Computed values

r2SCAN meta-GGA run on ZrBaSe3 (#140) finished: computed minimum direct band gap = 1.080 eV
r2SCAN meta-GGA run on GaAl5Zr12N6 (#189) finished: formation energy per atom = -1.2 eV per atom
HSE06+D3(BJ) run on W3NbS6Te2 (Imm2), on the lattice of W3VS6Te2 finished: computed band gap = 0.0 eV
HSE06 hybrid DFT run on VMoCr2N4 (#187), ε_biax = -2.25% in the (0001) plane finished: mean atomic volume = 8 Å3/atom
rVV10 run on Ta4Sn4TeSe3 (#107), biaxially strained by +2% in the (001) plane, cell otherwise fixed (remark: doubtful) finished: strain energy per atom = 9.027 meV atom⁻¹
DFT (PBEsol) run on Al5NbTi6 (#65), ε_biax = +1.6% in the (010) plane finished: density of states within about 0.4 eV of the Fermi energy = 0.898 states/eV per atom, strain energy per atom = 6.159 meV atom⁻¹, mean in-plane stress σ∥ (positive = tensile) = 3.670 GPa
DFT-LDA run on SnMn2Ge (#107) finished: density of states within about 0.2 eV of the Fermi energy = 0.622 states/eV per atom, average band velocity magnitude at EF = 1.375 10⁵ m/s
MACE-MPA-0 (machine-learned potential) run on SnCa2O4 (#62) finished: mean atomic volume = 16 Å3/atom [expt.: SnCa2O4 (Pbam): volume 13.02 Å³/atom (diffraction)]
HSE06 hybrid DFT run on Ba6SnO8 (Fm-3m), -3% biaxial strain in the (001) plane finished: computed minimum direct band gap = 2.812 eV, mean in-plane stress σ∥ (positive = tensile) = -5.181 GPa
SevenNet-0 (machine-learned potential) run on IrRb2CsO4 (#119) finished: lowest Γ-point phonon frequency excluding acoustic modes (imaginary reported as negative) = -70.27 cm⁻¹
MN15-L run on AuCuY2Mg3 (#38) finished: density of states within about 0.2 eV of the Fermi energy = 0.667 states/eV per atom
DFT (PBEsol) run on CrAsS2 (#12) (remark: doubtful: it relaxed to a cell whose proportions differ from the given one's by over 8%) finished: density of states within about 0.4 eV of the Fermi energy = 0.553 states/eV per atom, highest Gamma-point phonon wavenumber of the calculated cell = 351.6 cm⁻¹, maximum local spin moment = 2.518 Bohr magnetons